First-principles data

Calculations on Mg₃CTe in Pm-3m (-0.8% (001) biaxial strain) with PBEsol yield a crystal density of 4.022 g/cm³, a mean nearest-neighbour (NN) spacing of 2.401 Å, a shortest Te–X distance (X in the first shell) of 3.128 Å, a longest Te–X distance (X = first-shell neighbor) of 3.149 Å and a perpendicular strain ε⊥ along the (001) normal of 0.527 %.
Calculations on Cd₂HgZnSe₄ in Cm with PBEsol yield a crystal density of 6.698 g/cm³, a mean nearest-neighbour (NN) spacing of 2.537 Å, an a-axis lattice constant of 26.98 Å, a b of 3.992 Å, a unit cell dimension c of 7.427 Å and a lattice parameter β (conventional cell) of 90.26 degrees.
Calculations on Ga8P5As2Sb in R3m with PBEsol yield a crystal density of 4.708 g/cm³, a mean nearest-neighbour (NN) spacing of 2.381 Å, an a-axis lattice constant of 3.942 Å, a unit cell dimension c of 77.39 Å and an average of the 4 shortest interatomic distances from the Ga site of 2.417 Å.
With PBE, we obtain for TaZrC₂ in P-6m2 (under 6 GPa) a crystal density of 8.929 g/cm³, a mean nearest-neighbour (NN) spacing of 2.167 Å and an average of the 4 shortest interatomic distances from the C site of 2.190 Å.
With PBEsol, we obtain for Mg₂ZrTiO₆ in Fm-3m a crystal density of 3.867 g/cm³, a mean nearest-neighbour (NN) spacing of 2.097 Å, an a-axis lattice constant of 7.869 Å and an average of the 12 shortest interatomic distances from the Mg site of 2.783 Å.
With PBEsol, we obtain for Cs₂K₂NCl in Pm (remark: doubtful: the cells may differ in a second way, such as a distortion that only some of them made, so their differences needn't come from the stated change) a crystal density of 2.826 g/cm³, a mean nearest-neighbour (NN) spacing of 2.861 Å, an a-axis lattice constant of 8.399 Å, a b of 4.661 Å, a unit cell dimension c of 12.28 Å and a lattice parameter β (conventional cell) of 105.8 degrees.
In the lab, Al3Ni (Pnma) shows a density of 4 g/cm³. Calculations on Al3Ni in Pm-3m with PBE yield a crystal density of 4.071 g/cm³, a mean nearest-neighbour (NN) spacing of 2.721 Å, an a-axis lattice constant of 3.847 Å and an average of the 12 shortest interatomic distances from the Ni site of 2.721 Å.
With PBEsol, we obtain for BaSrAu10 in P6/mmm a crystal density of 14.45 g/cm³.
Calculations on Ga₂SeS in P-6m2 with PBE+D3(BJ) (remark: doubtful) yield a crystal density of 4.538 g/cm³ and a unit cell dimension c of 15.61 Å.
Calculations on MgZnCo4O8 in F-43m with PBEsol yield a crystal density of 5.719 g/cm³, a mean nearest-neighbour (NN) spacing of 1.913 Å, an a-axis lattice constant of 8.076 Å and an average of the 6 shortest interatomic distances from the Co site of 1.908 Å.
Calculations on Nb2S5 in Cmmm with LDA yield a crystal density of 3.510 g/cm³, a mean nearest-neighbour (NN) spacing of 2.359 Å, an a-axis lattice constant of 4.831 Å, a b of 14.41 Å, a unit cell dimension c of 4.703 Å and a min. NN distance for Nb of 2.326 Å.
Calculations on LaScHf2O7 in C2/c (C2 order with 33% unlike pairs) with PBEsol yield a crystal density of 6.202 g/cm³, a mean nearest-neighbour (NN) spacing of 2.005 Å, an a-axis lattice constant of 11.95 Å, a b of 9.324 Å, a unit cell dimension c of 6.871 Å and a lattice parameter β (conventional cell) of 114.0 degrees.
As measured, Pb (P63/mmc) has a = 3.48, c = 5.59 Å (diffraction). As measured, Pb (fc cubic, Fm-3m) has a density of 11.3 g/cm³ (293 K). With PBE, we obtain for hcp Pb in P63/mmc a crystal density of 10.83 g/cm³, a mean nearest-neighbour (NN) spacing of 3.537 Å, an a-axis lattice constant of 3.537 Å, a unit cell dimension c of 5.865 Å and an average of the 12 shortest interatomic distances from the Pb site of 3.555 Å.
In experiments on NiCl2 (R-3m), the density is 3.55 g/cm³ and a = 3.48 Å. With rev-vdW-DF2, we obtain for CdCl2-type nickel(II) chloride a crystal density of 3.685 g/cm³, a mean nearest-neighbour (NN) spacing of 2.384 Å, an a-axis lattice constant of 3.450 Å, a unit cell dimension c of 17.00 Å and an average of the 6 shortest interatomic distances from the Ni site of 2.384 Å.
With PBE+D3(BJ), we obtain for HfZrVS₆ in P3m1 a crystal density of 4.757 g/cm³, a mean nearest-neighbour (NN) spacing of 2.487 Å, an a-axis lattice constant of 3.505 Å, a unit cell dimension c of 16.83 Å and an average of the 3 shortest interatomic distances from the S site of 2.488 Å.
With PBE, we obtain for SrGe2SiS5 in Cm a crystal density of 3.395 g/cm³, a mean nearest-neighbour (NN) spacing of 2.386 Å, an a-axis lattice constant of 12.27 Å, a b of 5.422 Å, a unit cell dimension c of 8.643 Å and a lattice parameter β (conventional cell) of 134.2 degrees.
Calculations on CuMnVF₆ in P4₂nm with r²SCAN yield a crystal density of 4.209 g/cm³, a mean nearest-neighbour (NN) spacing of 1.999 Å, an a-axis lattice constant of 4.791 Å, a unit cell dimension c of 9.743 Å and an average of the 6 shortest interatomic distances from the Cu site of 2.172 Å.
Calculations on InAlO₃ in C2/m with r²SCAN yield a crystal density of 5.792 g/cm³, a mean nearest-neighbour (NN) spacing of 1.924 Å, an a-axis lattice constant of 11.18 Å, a b of 3.050 Å, a unit cell dimension c of 6.588 Å and a lattice parameter β (conventional cell) of 104.3 degrees.
With PBEsol, we obtain for MgZnSe₂ in P3m1 a crystal density of 4.238 g/cm³, a mean nearest-neighbour (NN) spacing of 2.484 Å, an a-axis lattice constant of 4.083 Å, a unit cell dimension c of 13.44 Å and an average of the 4 shortest interatomic distances from the Se site of 2.508 Å.
Calculations on TaNbP₂ in P3m1 with LDA yield a crystal density of 7.549 g/cm³, a mean nearest-neighbour (NN) spacing of 2.390 Å, an a-axis lattice constant of 3.327 Å, a unit cell dimension c of 7.706 Å and an average of the 4 shortest interatomic distances from the P site of 2.408 Å.
With LDA, we obtain for MgPb₂Zn₃Se₆ in P31m a crystal density of 5.811 g/cm³, a mean nearest-neighbour (NN) spacing of 2.506 Å, an a-axis lattice constant of 7.006 Å, a unit cell dimension c of 7.453 Å and an average of the 4 shortest interatomic distances from the Pb site of 2.869 Å.
In experiments on Sc (Im-3m), a = 3.752 Å (β, bcc, 1623 K). In experiments on Sc (P63/mmc), the density is 2.995 g/cm³ (293 K). With PBEsol, we obtain for β-scandium a crystal density of 3.128 g/cm³, a mean nearest-neighbour (NN) spacing of 3.141 Å, an a-axis lattice constant of 3.627 Å and a min. NN distance for Sc of 3.141 Å.
Calculations on ZrSSe in P3m1 with PBE+D3(BJ) yield a crystal density of 4.805 g/cm³, a mean nearest-neighbour (NN) spacing of 2.618 Å, an a-axis lattice constant of 3.683 Å, a unit cell dimension c of 11.90 Å and an average of the 6 shortest interatomic distances from the Zr site of 2.618 Å.
With PBEsol, we obtain for V6PtPd in Pm-3 (+1.5% biaxial strain in the (001) plane) a crystal density of 9.210 g/cm³, a mean nearest-neighbour (NN) spacing of 2.443 Å, a shortest Pd–X distance (X in the first shell) of 2.651 Å, a longest Pd–X distance (X = first-shell neighbor) of 2.694 Å and a perpendicular strain ε⊥ along the (001) normal of -0.985 %.